According to LAK, trigonal ScGaAl2O6 (#164) has a volume per atom of 10.1 A^3/atom.
According to HSE06 hybrid DFT, rhombohedral barium zirconate (#148) has a volume per atom of 16.3 A^3/atom. In experiments on BaZrO3 (Pm-3m), the volume is 14.73 Å³/atom (diffraction).
According to HSE06 hybrid DFT, monoclinic ordered In0.5Al0.5Te (#8) (+3% axial strain in the [100] direction) has a volume per atom of 32.9 A^3/atom.
According to DFT (PBEsol), triclinic magnesium pyrosulfate (#2) has a volume per atom of 13.6 A^3/atom.